DFT results

Cu2Ga2MgSc (P-3m1) by DFT (PBEsol) → c33 126.7 GPa, c44 36.79 GPa, isotropic Poisson ratio (VRH) 0.247, polycrystalline longitudinal elastic wave velocity vl 5.094 km s⁻¹, transverse sound velocity vt of the polycrystalline aggregate 2.951 km s⁻¹, Debye temperature from elastic wave velocities 389.4 K
Au3Pd4Sn2 (C2/m), (001) facet, 8.4 Å film by r2SCAN+SOC (remark: doubtful: it includes the strain energy of another functional's geometry) → surface energy 1.30 J/m²
C3Ge2N3Zr8 (P-3m1) by DFT (r2SCAN) → electronic density of states near the Fermi level (within about 0.4 eV) 0.293 states/eV per atom
magnesium orthovanadate (Mg3V2O8) (R-3m) by MN12-SX → onset of the high-absorption region (α ≥ 10/μm) 5.376 eV, R(589 nm) 11.04 %, n(589 nm) 1.996, extinction coefficient κ (λ = 589 nm) 0.000, n(193 nm) 2.117, extinction coefficient κ (λ = 193 nm) 1.021
delafossite CuO2Sc (R-3m), (11-20) facet, 6.4 Å film by DFT-LDA → calculated bandgap energy 2.56 eV [measured: bulk CuO2Sc (3-layer polytype, R-3m): optical gap 3.88 eV (powder, UV-vis absorption spectra)]
GaAl3P3Sb (R3m), As substituting for P, 16.7% As by B3LYP → calculated max. energy gap near EF 1.800 eV, calculated energy gap between occupied and unoccupied states 1.800 eV
C2Ge2Si3Sn (Fmm2), Si_i (q = 0) center, 32-atom cell by r2SCAN+SOC (remark: doubtful: the cells may differ in a second way, such as a distortion that only some of them made, so their differences needn't come from the stated change) → electronic density of states near the Fermi level (within about 0.4 eV) 0.179 states/eV per atom
Ba2CaO4Sr (P2/m), V_Ba (q = 0) center (site 1 of 2), 32-atom cell by DFT (PBEsol) → net spin magnetic moment per cell 2 Bohr magnetons, highest spin moment of any atom 0.220 Bohr magnetons
SrLaAg2Ge2 (P-3m1) by DFT (r2SCAN) → lattice parameter a 4.498 angstrom, c 8.557 angstrom
AuGaPd2Sc4 (R-3m), (10-10) facet, 4.0 Å film by MS1 (remark: doubtful: it includes the strain energy of another functional's geometry) → surface energy 1.46 J/m²
Ag6CaSr2, (10-10)-oriented film, about 7 Å thick ({11-20} on the underlying hexagonal axes) by DFT-LDA (remark: doubtful: the k-mesh, or the interpolation on it, may be too coarse) → work function Φ 3.67 eV
CdISbSe2 (C2/m) by HISS+SOC → calculated direct band gap 1.974 eV
Ir2PdSi2 (P4/mbm), V_Pd (q = 0) center, 40-atom cell, from the pure elements by DFT (PBEsol) → formation enthalpy 0.92 eV
As2BaLi2 (I4/mmm) by vdW-DF-cx → V/N 22.1 Å³/atom
H4PdRb2 (P4_2/mnm), (100) facet, 11.6 Å film by DFT (PBEsol) → EA 1.53 eV
CrRh2, (010)-oriented film, about 14 Å thick ({10-10} on the underlying hexagonal axes), with Ni for the outermost Rh by BLYP → calculated bandgap energy 0.00 eV